Calculated properties

Formula & Space group & measured & Functional & Remark & Highest phonon wavenumber at q = 0 (without LO–TO splitting) [1/cm] \\
\hline
rock-salt NaBr & Fm-3m & NaBr (Fm-3m): highest zone-centre phonon 135 cm⁻¹ (film, far-infrared transmission) & vdW-DF-cx & without LO-TO splitting & 140 \\
zircon-type LuVO4 & - & highest zone-centre phonon 901 cm⁻¹ (Raman) & vdW-DF2 & without LO-TO splitting & 857 \\
spinel ZnCr2O4 & - & highest zone-centre phonon 684 cm⁻¹ (cubic normal spinel, powder, 300 K, Raman) & r²SCANh & without LO-TO splitting & 703 \\
epsilon-FeSi & P213 & highest zone-centre phonon 436 cm⁻¹ (cubic B20, Raman scattering) & revPBE & without LO-TO splitting & 458 \\
GaSb & - & highest zone-centre phonon 225.6 cm⁻¹ (zinc blende, Raman scattering) & optB86b-vdW & without LO-TO splitting & 214 \\
KNb3O8 & Cmcm, no. 63 & - & MS2 & without LO-TO splitting & 988 \\
Nb2CAs MAX phase & P63/mmc & - & LDA & without LO-TO splitting & 637 \\
fluorite-type SrCl2 & - & - & PBE & without LO-TO splitting & 171 \\
NaI & Fm-3m, no. 225 & NaI (Fm-3m): highest zone-centre phonon 115 cm⁻¹ (film, far-infrared transmission) & SCAN & without LO-TO splitting & 119 \\
magnetite (Fe3O4) & Fd-3m & highest zone-centre phonon 670 cm⁻¹ (cubic spinel (above Verwey transition), single crystal, 150 K, polarized Raman scattering) & LDA & without LO-TO splitting & 641 \\
delafossite CuInO2 & - & highest zone-centre phonon 678 cm⁻¹ (3-layer polytype, powder, Raman) & PET-OMAD, harmonic, on a structure that the potential relaxed and DFT didn't & without LO-TO splitting & 651 \\
gamma-CuI & F-43m, no. 216 & highest zone-centre phonon 133 cm⁻¹ (single crystal, 80 K, Raman) & SCAN & without LO-TO splitting & 125 \\
2H-SnS2 & P-3m1 & highest zone-centre phonon 339 cm⁻¹ (single crystal, room-temperature far-infrared reflectivity) & r²SCAN+D3 & without LO-TO splitting & 345 \\
1T-PtS2 & P-3m1 & PtS2 (P-3m1): highest zone-centre phonon 343 cm⁻¹ (film, Raman) & HSE06 & it relaxed far from the starting structure; without LO-TO splitting & 347 \\
Na2Ti3O7 & P2_1/m, no. 11 & - & HSEsol & without LO-TO splitting & 947 \\
PtSe2 & P-3m1, no. 164 & - & r²SCAN+rVV10, harmonic & without LO-TO splitting & 227 \\
CdO & Fm-3m & highest zone-centre phonon 262 cm⁻¹ (rocksalt, infrared measurements) & MS2 & without LO-TO splitting & 262 \\
zinc-blende HgSe & F-43m & highest zone-centre phonon 132 cm⁻¹ (far-infrared reflectivity) & HSEsol & without LO-TO splitting & 128 \\
ferroelectric NaNO2 & - & highest zone-centre phonon 1327 cm⁻¹ (powder, Raman) & r²SCAN+rVV10 & without LO-TO splitting & 1367 \\
K3GdF6 & P2_1/c, no. 14 & - & revPBE+D3 & without LO-TO splitting & 439 \\
rock-salt EuTe & - & EuTe (Fm-3m): highest zone-centre phonon 109.5 cm⁻¹ (film, 5 K, far-infrared transmission) & revPBE+D3 & without LO-TO splitting & 125 \\
InSb & - & highest zone-centre phonon 184.8 cm⁻¹ & vdW-DF-cx & without LO-TO splitting & 172 \\
wurtzite BeO & P6_3mc, no. 186 & highest zone-centre phonon 1097 cm⁻¹ (bromellite, Raman) & PET-OMAD, harmonic, on a structure that the potential relaxed and DFT didn't & without LO-TO splitting & 863 \\
perovskite KCoF3 & Pm-3m & highest zone-centre phonon 423 cm⁻¹ (at room temperature, by infrared reflectivity, on a single crystal) & RPBE & without LO-TO splitting & 326 \\